PBE predicts that SnGeO4 [P21/c] has an a-axis length of 5.539 angstrom, a lattice constant b of 4.693 angstrom, a c-axis length of 5.554 angstrom, a calculated density of 6.358 g/cm^3, an average nearest-neighbour interatomic distance of 1.935 angstrom and a β (conventional cell) of 112.5 deg. PBEsol predicts that the point defect In_Ti in TiNF [I4_1md, no. 109] (1/10 substitution) has an a-axis length of 3.893 angstrom, a c-axis length of 9.981 angstrom, an average distance from the impurity site to the 5 nearest atoms of 2.128 angstrom and a relative variation of the volume per atom of 2.809 %. PBEsol gives Cd2PI [P3m1, no. 156] an a-axis length of 4.349 angstrom and a c-axis length of 7.562 angstrom. PBEsol predicts that IrPd3 [P21/m] has an a-axis length of 5.474 angstrom, a lattice constant b of 3.863 angstrom, a c-axis length of 6.094 angstrom, a calculated density of 14.74 g/cm^3, an average nearest-neighbour interatomic distance of 2.679 angstrom and a β (conventional cell) of 116.6 deg. PBEsol predicts that SnGe9 [R3m, no. 160] has an a-axis length of 4.080 angstrom and a c-axis length of 49.98 angstrom. PBEsol gives a (10-10)-oriented slab of ZnMg2O3 (t_film ≈ 10 Å, surface ∥ parent {211}_cubic) an a-axis length of 2.999 angstrom, a lattice constant b of 7.310 angstrom, an average nearest-neighbour interatomic distance of 1.989 angstrom and a distance between the outermost atomic planes of 9.450 angstrom. r2SCAN gives wurtzite AlP [P63mc] an a-axis length of 3.866 angstrom and a c-axis length of 6.353 angstrom. r2SCAN predicts that the point defect P_Ge in 3C-GeC (1/16 substitution) has an a-axis length of 4.548 angstrom, an average distance from the impurity site to the 4 nearest atoms of 1.832 angstrom and a relative variation of the volume per atom of -1.505 %. PBEsol predicts that the point defect Al_Zn (site 5 of 6) in Zn6S4SeTe [P3m1, no. 156] (Al doping level: 16.7%) has an a-axis length of 3.963 angstrom, a c-axis length of 18.82 angstrom, an average distance from the impurity site to the 4 nearest atoms of 2.369 angstrom and a relative variation of the volume per atom of 1.442 %. PBEsol gives the point defect In_Cd (next to 3 S and 1 Te) in Cd2STe [P3m1, no. 156] ((0001) biaxial strain ε∥ = +3% (ordered-cell indexing), 1 of 18 sublattice sites) an a-axis length of 4.477 angstrom, a c-axis length of 6.971 angstrom, an average distance from the impurity site to the 4 nearest atoms of 2.748 angstrom and a relative variation of the volume per atom of 0.191 %. PBE gives delafossite PdCoO2 [R-3m] an a-axis length of 2.862 angstrom, a c-axis length of 17.84 angstrom, a calculated density of 7.765 g/cm^3, an average nearest-neighbour interatomic distance of 1.937 angstrom and a closest atom–atom distance of 1.911 angstrom. As measured, it has a = 2.83, c = 17.743 Å (delafossite). PBEsol gives the point defect Pb_In (site 3 of 4) in GaIn4Sb5 [Cm, no. 8] (1/12 substitution) an a-axis length of 7.915 angstrom, a lattice constant b of 4.568 angstrom, a c-axis length of 18.93 angstrom, an average distance from the impurity site to the 4 nearest atoms of 2.945 angstrom and a relative variation of the volume per atom of 1.377 %. PBE gives the point defect Al_Zn in ZnTe (Al doping level: 3.7%) an a-axis length of 6.198 angstrom, an average distance from the impurity site to the 4 nearest atoms of 2.688 angstrom and a relative variation of the volume per atom of 0.916 %. PBEsol gives tetragonal LaOCl [P4/nmm] an a-axis length of 4.076 angstrom, a c-axis length of 6.843 angstrom, a calculated density of 5.560 g/cm^3, an average nearest-neighbour interatomic distance of 2.615 angstrom and a closest atom–atom distance of 2.370 angstrom. As measured, it has a = 4.119, c = 6.883 Å (PbFCl type) and a density of 5.41 g/cm³ (PbFCl type, X-ray density from lattice constants, X-ray diffraction). LDA gives LaNiSi [I41md] an a-axis length of 4.113 angstrom, a c-axis length of 13.63 angstrom, a calculated density of 6.500 g/cm^3, an average nearest-neighbour interatomic distance of 2.541 angstrom and a closest atom–atom distance of 2.314 angstrom. As measured, it has a = 4.178, c = 14.066 Å (powder XRD). r2SCAN gives TaNbCN [P-6] an a-axis length of 5.271 angstrom and a c-axis length of 5.900 angstrom. PBEsol predicts that AlKRb2F6 [Fm-3m, no. 225] has an a-axis length of 8.655 angstrom. In the lab, AlKRb2F6 (Fm-3m) shows a = 8.689 Å (elpasolite (ordered double perovskite), single crystal, 293 K, single-crystal X-ray diffraction). PBEsol predicts that the point defect Pb_In in LiInO [P4/mmm, no. 123] (1/8 substitution) has an a-axis length of 2.995 angstrom, a c-axis length of 4.497 angstrom, an average distance from the impurity site to the 2 nearest atoms of 2.357 angstrom and a relative variation of the volume per atom of 1.645 %. PBEsol predicts that GeC3 [Imm2, no. 44] has an a-axis length of 2.830 angstrom, a lattice constant b of 9.670 angstrom, a c-axis length of 5.048 angstrom, a calculated density of 5.224 g/cm^3, an average nearest-neighbour interatomic distance of 1.634 angstrom and a closest atom–atom distance of 1.523 angstrom. PBEsol predicts that YSc4N5 [C2/m, no. 12] has an a-axis length of 5.574 angstrom, a lattice constant b of 3.220 angstrom, a c-axis length of 13.27 angstrom, a calculated density of 4.771 g/cm^3, an average nearest-neighbour interatomic distance of 2.266 angstrom and an average distance d_avg from Y to the 6 nearest atoms of 2.355 angstrom. PBE+D3(BJ) gives the point defect As_Se in BiSbSeTe2 [R3m, no. 160] (As doping level: 25%) an a-axis length of 4.213 angstrom, a c-axis length of 29.41 angstrom, an average distance from the impurity site to the 6 nearest atoms of 2.978 angstrom and a relative variation of the volume per atom of -1.746 %. PBE gives the point defect F_O in CaCl2-type TiO2 (biaxial ε∥ = -1.5% on (100), doping level 1/32) an a-axis length of 4.574 angstrom, a lattice constant b of 4.750 angstrom, a c-axis length of 2.919 angstrom, an average distance from the impurity site to the 3 nearest atoms of 2.139 angstrom and a relative variation of the volume per atom of 0.442 %. PBEsol gives the point defect Ru_Co in NiCoSi4 [Pmmn, no. 59] (1/4 substitution) an a-axis length of 3.792 angstrom, a lattice constant b of 5.400 angstrom, a c-axis length of 7.598 angstrom, an average distance from the impurity site to the 8 nearest atoms of 2.399 angstrom and a relative variation of the volume per atom of 2.502 %. r2SCAN gives the point defect Y_Hf in C15 W2Hf [Fd-3m, no. 227] (1/8 substitution) an a-axis length of 7.615 angstrom, an average distance from the impurity site to the 16 nearest atoms of 3.213 angstrom and a relative variation of the volume per atom of 1.118 %.